Simulation summary

Task: estimate the BEEF-vdW result for CsNaMg2P2 (space group P4mm) (remark: without LO-TO splitting).
Answer: maximum zone-center phonon frequency (no LO-TO splitting) 344 1/cm

Task: estimate the PET-OMat-S+D3(BJ) (machine-learned potential) result for AgCd2GaSe4 (space group I-42m).
Answer: G_Hill 14.99 GPa, Young's modulus (Voigt–Reuss–Hill average) 41.05 GPa, elastic stiffness c11 65.63 GPa, elastic stiffness c12 48.17 GPa, elastic stiffness c13 46.22 GPa and elastic stiffness c33 60.58 GPa

Task: estimate the DFT (PBEsol) result for tetragonal zircon bismuth vanadate (uniaxially strained by -0.8% along [100]).
Answer: calculated minimum direct band gap 2.505 eV

Task: estimate the DFT (PBEsol) result for Sr2CaSnTe4 (space group #10).
Answer: calculated electronic band gap 1.6 eV

Task: estimate the r2SCAN+SOC result for PbGe (space group #44) (remark: doubtful: it includes the strain energy of another functional's geometry).
Answer: enthalpy of formation 0.2 eV per atom

Task: estimate the DFT (PBEsol) result for Co4Pt2Ni2AlSi3 (space group Fmm2).
Answer: polycrystalline P-wave velocity 5.470 km s⁻¹, transverse elastic wave velocity in the polycrystal 2.561 km s⁻¹ and ΘD (elastic) 365.2 K

Q: What does WC give for Hf2N2S (space group #164)?
A: The calculated electronic band gap is 0.8 eV.

Q: What does PBEsol+DMFT give for L10 NiFe (space group #123) (+1.5% biaxial (110) strain at constant perpendicular cell length)?
A: The long-time d-shell moment in the paramagnet (maximum over sites) is 2.321 μB and the maximum short-time (τ = 0) d-shell moment is 2.636 μB.

Q: What does DFT (r2SCAN) give for In4Al2AsSb5 (space group #156) (+2% (0001) biaxial strain)?
A: The strain perpendicular to the (0001) plane is -1.157 %.

Q: What does DFT (r2SCAN) give for Zn2CdHgS3Se (space group #38) (+2.25% biaxial (100) strain at constant perpendicular cell length)?
A: The energy relative to the unstrained structure is 10.68 meV per atom and the average in-plane stress (tensile positive) is 3.116 GPa.

Task: estimate the optB88-vdW result for Ca2SSe (space group P4/mmm).
Answer: atomic volume 25 Å^3/atom

Q: What does DFT (PBEsol) give for Ta2VSiC4 (space group #156) (keeping the Ta2NbSiC4 lattice)?
A: The calculated electronic band gap is 0.0 eV.

Task: estimate the EAM (force field) result for ZrAuCu4 (space group #216) (remark: without LO-TO splitting).
Answer: maximum zone-center phonon frequency (no LO-TO splitting) 359 1/cm

Task: estimate the CHGNet 0.3.0+D3(BJ) (machine-learned potential) result for 2H-tin disulfide (space group #164) (+1.6% biaxial (10-10) strain at constant perpendicular cell length).
Answer: energy relative to the unstrained structure 2.656 meV per atom and average in-plane stress (tensile positive) 1.058 GPa

Task: estimate the r2SCAN+D3(BJ)-ATM result for Na2LiAg3C6 (space group #155) (uniaxially strained by +2.25% along [11-20]).
Answer: average electronic part of the relative permittivity 3.560 and directionally averaged long-wavelength refractive index 1.887

Q: What does DFT (r2SCAN) give for PbHgSTe (space group #8)?
A: The enthalpy of formation is -0.3 eV per atom.

Q: What does DFT-LDA give for Sn3TeS3Se2 (space group #8)?
A: The enthalpy of formation is -0.4 eV per atom.

Q: What does hybrid DFT (HSE06) give for MgCd3SeTe3 (space group #156) (uniaxially strained by -0.75% along [11-20])?
A: The length of lattice vector a is 4.553 angstrom, the length of lattice vector c is 14.89 angstrom, the calculated density is 5.142 g/cm3, the average nearest-neighbor distance ⟨dNN⟩ is 2.756 angstrom, the shortest Cd nearest-neighbour distance is 2.664 angstrom and the first-shell Cd bond distance (max.) is 2.847 angstrom.

Task: estimate the hybrid DFT (HSE06) result for TaTiSi (space group I4/mmm).
Answer: elastic stiffness c33 380.7 GPa, elastic stiffness c44 102.4 GPa, Poisson's ratio (Voigt–Reuss–Hill average) 0.281, polycrystalline P-wave velocity 5.895 km s⁻¹, transverse elastic wave velocity in the polycrystal 3.252 km s⁻¹ and ΘD (elastic) 432.7 K

Q: What does PBEsol+U give for ScLiO2 (space group #194)?
A: The lowest ω_opt(Γ) (< 0 if imaginary) is -131.1 1/cm, the average electronic part of the relative permittivity is 3.756, the directionally averaged long-wavelength refractive index is 1.938 and the double refraction (ne − no) is -0.295.

Task: estimate the MACE-MPA-0 (machine-learned potential) result for Heusler MnCo2Ge.
Answer: atomic volume 12 Å^3/atom

Task: estimate the DFT (r2SCAN) result for Hg4CdSeTe4 (space group #160) (shear strain of +2.4% between the [11-20] and [0001] directions) (remark: without LO-TO splitting).
Answer: maximum zone-center phonon frequency (no LO-TO splitting) 159 1/cm

Q: What does PET-OMat-S (machine-learned potential) give for Al2Te3 (space group Cc) (at 1 GPa)?
A: The atomic volume is 32 Å^3/atom.

Task: estimate the HISS result for Sr2Ca2SiGeO8 (space group C2) (remark: doubtful).
Answer: directionally averaged hole effective mass (harmonic mean) 1.936 m₀

Task: estimate the DFT (r2SCAN) result for orthorhombic barium disilicide (-1.6% (010) biaxial strain) (remark: doubtful).
Answer: static dielectric constant κ 17

Task: estimate the MACE-MPA-0+D3(BJ) (machine-learned potential) result for CuAgB2O4 (space group C2).
Answer: enthalpy of formation -1.6 eV per atom

Q: What does DFT (r2SCAN) give for Mn4Zn3GaPb4 (space group #38) (remark: not the ground state)?
A: The calculated density is 9.071 g/cm3, the average nearest-neighbor distance ⟨dNN⟩ is 2.726 angstrom, the length of lattice vector a is 6.085 angstrom, the lattice parameter b is 6.082 angstrom, the length of lattice vector c is 13.00 angstrom and the ⟨dNN⟩ (Pb site, 9-fold coordination) is 3.010 angstrom.

Task: estimate the hybrid DFT (HSE06) result for barium metaniobate (BaNb2O6) (space group #12) (uniaxially strained by -0.8% along [001]).
Answer: atomic volume 16 Å^3/atom
When unstrained BaNb2O6 (P21/c) is measured, the volume is 13.86 Å³/atom (diffraction).

Task: estimate the DFT-LDA result for TiP2O6F2 (space group P-3) (remark: doubtful: it includes the strain energy of another functional's geometry).
Answer: enthalpy of formation -2.8 eV per atom

Task: estimate the DFT (r2SCAN) result for BaLaMg2 (space group #123) (remark: without LO-TO splitting).
Answer: maximum zone-center phonon frequency (no LO-TO splitting) 185 1/cm

Q: What does optPBE-vdW give for CaTiPt2Ge (space group #119)?
A: The calculated electronic band gap is 0.0 eV.

Task: estimate the DFT (PBEsol) result for GaSc2Al3N6 (space group #156) (remark: without LO-TO splitting).
Answer: maximum zone-center phonon frequency (no LO-TO splitting) 758 1/cm